Computed values

Formula & Space group & System & Method & Result & experimental value \\
\hline
Zr3B3N & Cmcm & (010) surface & DFT (PBEsol) & surface energy γ 1.76 J m-2 & - \\
Mg$_2$SiO$_4$ & #148 & - & r2SCAN meta-GGA & net magnetic moment μ 0.00 μB per atom & - \\
Sc$_3$MgN$_3$ & #217 & - & r2SCAN meta-GGA & ρ 3.67 g cm⁻³; signed distance to the hull of all other phases (positive above) 169 meV atom⁻¹; crystal binding energy relative to isolated atoms 5.72 eV/atom; density of states at the Fermi level 0.16 per eV per atom & - \\
CuCrSe2 & R3m & - & HSE06 hybrid DFT & calculated band gap E$_g$ 0.93 eV & - \\
half-Heusler BiNiLu & - & - & r2SCAN meta-GGA & average volume per atom 21.4 Å3/atom & - \\
GaSb$_3$O$_6$ & #14 & - & r2SCAN+rVV10 & signed distance to the hull of all other phases (positive above) 30 meV atom⁻¹ & - \\
BeCaB$_2$O$_5$ & #5 & - & HSE06 hybrid DFT & calculated minimum direct energy gap 7.30 eV & - \\
Y4ZrN5 & I4/m & - & r2SCAN+rVV10 & net magnetic moment μ 0.00 μB per atom & - \\
SnNaN & #160 & - & r2SCAN+rVV10 & bulk elastic modulus 61 GPa & - \\
Mg$_3$K$_2$Te$_4$ & #21 & - & r2SCAN+rVV10 & static dielectric constant κ 10.0 & - \\
Re$_2$WHfN$_6$ & #63 & - & r2SCAN meta-GGA & E$_{form}$ -0.77 eV/atom & - \\
Ga$_4$NaK$_3$O$_8$ & #29 & - & r2SCAN meta-GGA & net magnetic moment μ 0.00 μB per atom & - \\
AlTb$_2$ & #62 & - & r2SCAN with the coupling to phonons & r2SCAN Sommerfeld coefficient 8.37 mJ/(mol K²) & - \\
Ga$_2$CuNb & #123 & spin-orbit: if heavy & r2SCAN meta-GGA & ρ(300 K) for 8 nm × 8 nm wire (r2SCAN, SOC-corrected where applicable) 25.4 micro-ohm cm & - \\
Pd$_2$PoTe & #187 & - & linear response in r2SCAN & EPC constant λ calculated with r2SCAN 0.67 & - \\
CuMnSb & #216 & - & r2SCAN meta-GGA & bulk elastic modulus 84 GPa & bulk modulus = 58.2 GPa (powder, synchrotron XRD in a diamond anvil cell) \\
Ti$_4$La$_4$RaO$_{15}$ & #165 & - & r2SCAN meta-GGA & static dielectric constant κ 99.4 & - \\
ordered RbBr$_{0.5}$Cl$_{2.5}$ & #31 & - & r2SCAN+rVV10 & bulk elastic modulus 15 GPa & - \\
ScHfAu4 & P4/mmm & gap: HSE06, wavelength: 273, period: 110, width: 33, height: 165 & Meep, on r2SCAN & extinction ratio of the wire grid at 273 nm 39.6 dB; wire-grid transmittance T at λ = 273 nm 42 % & - \\
Cu$_3$ScLa$_2$Sb$_4$ & #122 & temperature: 300, bands: hse06 & derived from Boltzmann transport at a constant relaxation time (r2SCAN's bands fitted to HSE06's, with spin-orbit coupling), and from Boltzmann transport with scattering in proportion to the density of states (r2SCAN's bands fitted to HSE06's, with spin-orbit coupling) & undoped Seebeck coefficient at 300 K on which both scattering models agree -52 uV/K & - \\
PtNi$_2$Fe (110) surface & #63 & - & r2SCAN meta-GGA & work function 4.60 eV & - \\
Ti$_3$O$_2$ & #167 & - & r2SCAN meta-GGA & ρ 5.25 g cm⁻³; signed distance to the hull of all other phases (positive above) 55 meV atom⁻¹; crystal binding energy relative to isolated atoms 6.21 eV/atom; density of states at the Fermi level 0.25 per eV per atom & - \\
NbLiB$_4$ & #71 & spin-orbit: if heavy & isotropic Eliashberg theory in r2SCAN & T$_c$ (iso. Eliashberg, r2SCAN, incl. any SOC correction) 1.1 K & - \\
Sn$_6$Mg$_3$As$_8$ & #212 & - & r2SCAN+rVV10 & average volume per atom 27.5 Å3/atom & - \\
In$_7$Se$_2$S$_7$ & #12 & - & r2SCAN+rVV10 & ρ 5.40 g cm⁻³; crystal binding energy relative to isolated atoms 3.52 eV/atom; density of states at the Fermi level 0.214 per eV per atom & - \\
Be$_4$Ni$_3$Si$_2$ & #160 & - & r2SCAN meta-GGA & electrical resistivity at 300 K 9.9 micro-ohm cm & - \\
Pd$_4$W & #87 & - & r2SCAN meta-GGA & electrical resistivity at 300 K 26.0 micro-ohm cm & - \\
spinel Rh$_2$MgO$_4$ & #227 & - & r2SCAN meta-GGA & net magnetic moment μ 0.00 μB per atom & - \\
Mo3Si4O8S6 & P-62m & - & r2SCAN+rVV10 & ρ 3.58 g cm⁻³; crystal binding energy relative to isolated atoms 5.87 eV/atom & - \\
InCu$_2$SbS$_4$ & #36 & - & HSE06 hybrid DFT & calculated band gap E$_g$ 1.10 eV & - \\
Mn$_2$Sb$_2$O$_7$ & #144 & temperature: 300 & Boltzmann equation in r2SCAN+U & mean relative phonon linewidth at 300 K (r2SCAN+U) 8.6 % & - \\
monoclinic MoTe$_2$ & - & - & r2SCAN+rVV10 & E$_{form}$ -0.29 eV/atom & formation enthalpy = -84 kJ/mol (powder, 298.15 K, quoted from O'Hare and Hope) \\